{"formula": "MgNi6In5 intermetallic", "sg": "Immm, no. 71", "xc": "DFT-r2SCAN", "nearest neighbours (Ni–In) [Å]": 2.64, "nearest neighbours (Mg–Ni) [Å]": 2.72}
{"formula": "Li7Sn2 intermetallic", "sg": "Cmmm, no. 65", "experiment": "volume 17.84 Å³/atom (diffraction)", "xc": "DFT-r2SCAN", "volume [Å³ per atom]": 18}
{"formula": "MnPd11 intermetallic", "sg": "Immm, no. 71", "xc": "DFT-r2SCAN", "nearest neighbours (Pd–Pd) [Å]": 2.73, "nearest neighbours (Mn–Pd) [Å]": 2.74}
{"formula": "rock-salt LuS", "sg": "Fm-3m", "xc": "DFT-r2SCAN", "reflectance (450 nm) [%]": 46, "reflectance (550 nm) [%]": 78, "reflectance (633 nm) [%]": 87, "reflectance (650 nm) [%]": 88}
{"formula": "cesium sodium indium bromide (Cs2NaInBr4)", "sg": "P2/m, no. 10", "xc": "r2SCAN+rVV10", "energy above hull [meV/atom]": 86, "cohesive energy [eV/atom]": 3.00, "density [g/cm³]": 3.93}
{"formula": "Li3V5O10", "sg": "P-1", "xc": "r2SCAN+U", "electron density of states mass [m_e]": 5.8, "effective density of conduction states at 300 K [per cm³]": 3.5e+20, "distance to the next conduction band of its spin [eV]": 0.07, "hole mass [m_e]": 14, "hole density of states mass [m_e]": 12, "effective density of valence states at 300 K [per cm³]": 1e+21}
{"formula": "Ba2Ag2Te3", "sg": "C2/m", "xc": "r2SCAN+rVV10", "elastic constant (C44) [GPa]": 15.3, "elastic constant (C55) [GPa]": 22.3, "elastic constant (C66) [GPa]": 14.3, "elastic constant (C15) [GPa]": -3.8, "elastic constant (C25) [GPa]": 6.0, "elastic constant (C35) [GPa]": 1.2}
{"formula": "CuAs2O6", "sg": "C2/c, no. 15", "xc": "DFT-r2SCAN", "volume [Å³ per atom]": 13}